MgCo2Sn (space group Fm-3m)
functional: DFT (r2SCAN)
volume per atom: 14.4 Å3/atom

RbNaV2O6 (space group P-4)
functional: DFT (r2SCAN)
volume per atom: 21.2 Å3/atom

Mn4Fe6C (space group Cmmm)
functional: DFT (r2SCAN)
volume per atom: 12.0 Å3/atom

MgWOs2 (space group Fm-3m)
functional: DFT (r2SCAN)
volume per atom: 14.8 Å3/atom

SnBr2 (space group Pnnm)
functional: DFT (r2SCAN)
volume per atom: 35.6 Å3/atom

SiH3Br (space group Cmc21)
functional: rev-vdW-DF2
volume per atom: 17.2 Å3/atom

TiTaOs2 (space group P4/mmm)
functional: DFT (PBE)
volume per atom: 15.5 Å3/atom

SrCaMg2Si2 (space group Pmc21)
functional: DFT (r2SCAN)
volume per atom: 24.0 Å3/atom

MnFe2O4 (space group Cm)
functional: DFT (r2SCAN)
volume per atom: 10.7 Å3/atom
lab value: MnFe2O4 (Fd-3m): volume = 10.96 Å³/atom (diffraction)

NdMn2SiC (space group Cmcm)
functional: DFT (PBE)
volume per atom: 14.5 Å3/atom

Mg2FeSb2 (space group I-42d)
functional: DFT (r2SCAN)
volume per atom: 27.4 Å3/atom

BaFeCoAs2 (space group I-4m2)
functional: DFT (r2SCAN)
volume per atom: 20.8 Å3/atom

Na3CoF6 (space group P21/c), ISPIN = 1
functional: r2SCAN+U
volume per atom: 11.6 Å3/atom

Rb5GdS4 (space group Pmmn)
functional: DFT (PBE)
volume per atom: 41.0 Å3/atom

Cs2AgHgF6 (space group I4/mmm)
functional: DFT (r2SCAN)
volume per atom: 18.9 Å3/atom

Li2BeO2 (space group I-42d)
functional: DFT (r2SCAN)
volume per atom: 7.3 Å3/atom